GGA-PBEsol gives tetragonal NaKBr2 [P4/mmm, no. 123] a crystallographic density Dx of 2.962 g/cm³, a mean nearest-neighbour distance of 3.144 Å, an avg. distance from Na to its 6 NNs of 3.145 Å and an avg. distance from K to its 6 NNs of 3.145 Å.

GGA-PBE gives wurtzite magnesium selenide [P63mc, no. 186] an average volume per atom of 27.5 Å³/atom.

In experiments on SiC (51-layer polytype, R3m), the volume is 10.34 Å³/atom (diffraction). GGA-PBE gives trigonal silicon carbide [P3m1, no. 156] an average volume per atom of 10.5 Å³/atom.

optB86b-vdW predicts that tetragonal IrCu [P4/mmm, no. 123] has a C44 of 102.2 GPa, an intraband plasma frequency ωp (isotropic average) of 7.381 eV, a free-carrier plasma energy in the ab plane of 8.003 eV, a c-axis Drude plasma frequency of 5.946 eV, a product of resistivity and electron mean free path, averaged over directions of 4.455 10⁻¹⁶ Ω m² and a ρ0λ within the basal plane of 4.024 10⁻¹⁶ Ω m².

GGA-PBEsol gives AuGa2 [Fm-3m] (at 2.5 GPa) a D(E) averaged from about 0.2 eV below to about 0.2 eV above EF of 0.293 states/eV per atom, an avg. Fermi velocity vF of 11.29 10⁵ m/s, an intraband plasma frequency ωp (isotropic average) of 7.661 eV and a product of resistivity and electron mean free path, averaged over directions of 10.40 10⁻¹⁶ Ω m².

In the lab, BAs (F-43m) shows a volume of 13.63 Å³/atom (diffraction). PBE+D2 predicts that cubic boron arsenide has an average volume per atom of 13.6 Å³/atom.

PET-MAD-S 1.6 (machine-learned potential) predicts that GaScAl2N4 [R-3m] (remark: without LO-TO splitting) has a highest optical phonon frequency at Γ of 798 cm^-1.

GGA-PBEsol gives rhombohedral Ga3Sr3SiGe2H3 [R3, no. 146] an isotropic shear modulus μ (Hill approximation) of 43.40 GPa, a Hill-averaged Young's modulus of 102.5 GPa, a maximum phonon frequency at Γ (simulation cell) of 1134 cm^-1, a mixing energy relative to SrGaGeH and SrGaSiH in the P3m1 structure of 0.058 meV per atom, a Hill-averaged Poisson ratio of 0.180 and a longitudinal sound velocity vl (polycrystalline) of 4.781 km/s.

GGA-PBE predicts that tetragonal ZrHfCN [P4/mmm, no. 123] has an E_f of -1.41 eV atom⁻¹.

WC predicts that RuO2 [P42/mnm] (+0.5% uniaxial strain along [001]) has a D(E) averaged from about 0.2 eV below to about 0.2 eV above EF of 0.556 states/eV per atom, a strain energy Es of 0.341 meV per atom and a uniaxial stress (tension positive) of 2.246 GPa.

PET-OMAD-S (machine-learned potential) gives cubic Sc3YSb4 [Pm-3m, no. 221] an average volume per atom of 25.6 Å³/atom.

PET-OMAD-S (machine-learned potential) predicts that cubic ZnLa [Pm-3m, no. 221] (remark: without LO-TO splitting) has a highest optical phonon frequency at Γ of 120 cm^-1.

PET-OMAD-S (machine-learned potential) gives CaPb3S4 [Pm-3m] an isotropic shear modulus μ (Hill approximation) of 28.05 GPa, a Hill-averaged Young's modulus of 71.78 GPa, a maximum phonon frequency at Γ (simulation cell) of 162.2 cm^-1, a mixing energy relative to CaS and PbS in the Fm-3m structure of 9.561 meV per atom, a Hill-averaged Poisson ratio of 0.280 and a longitudinal sound velocity vl (polycrystalline) of 3.740 km/s.

r2SCAN+D3(BJ) predicts that rhombohedral TiHfSi [R3m, no. 160] has an average volume per atom of 18.7 Å³/atom.

As measured, Rb2S (Fm-3m) at ambient pressure has a volume of 37.31 Å³/atom (diffraction). r2SCAN+rVV10 gives cubic rubidium sulfide (pressurized to 4 GPa) an average volume per atom of 32.9 Å³/atom.

MACE-MPA-0 (machine-learned potential) predicts that rhombohedral MgK2C2O6 [R-3m, no. 166] has an E_f of -2.07 eV atom⁻¹.

When unstrained Be (α hcp, P63/mmc) is measured, the resistivity is 4 μΩ cm (293 K). r²SCAN gives hexagonal beryllium [P63/mmc, no. 194] (-1.2% [0001] uniaxial strain) a room-temperature resistivity of 3.0 μΩ·cm.

GGA-PBE predicts that CaCN2 [R-3m] (at 8 GPa) has an electron effective mass m* of 0.77 m0.

As measured, AgAlS2 (I-42d) has a volume of 20.80 Å³/atom (diffraction). GGA-PBEsol predicts that chalcopyrite silver aluminum sulfide has an average volume per atom of 20.7 Å³/atom.

When unstrained NbN (phase not stated) is measured, the electron–phonon coupling constant is 0.95 (femtosecond pump-probe reflectivity). GGA-PBEsol predicts that WC-type niobium nitride (-2% [11-20] uniaxial strain) (remark: doubtful) has an electron-phonon coupling constant λ of 0.097 and an electronic mean free path ℓ at 300 K of 23.00 nm.

GGA-PBEsol gives β-tin (ε_biax = +4.5% in the (001) plane) an out-of-plane strain normal to (001) of -2.669 %.

PET-OMAD-S (machine-learned potential) gives tetragonal SnCd3Se4 [P4/mmm, no. 123] (remark: without LO-TO splitting) a highest optical phonon frequency at Γ of 157 cm^-1.

GGA-PBEsol gives tetragonal Ga3P2N [I-4m2, no. 119] a computed energy band gap of 0.21 eV.

In experiments on unstrained Li3N (P6/mmm), the volume is 11.36 Å³/atom (diffraction). PET-MAD-S 1.6+D3(BJ) (machine-learned potential) gives β-lithium nitride (-3% [1-100] uniaxial strain) an average volume per atom of 7.9 Å³/atom.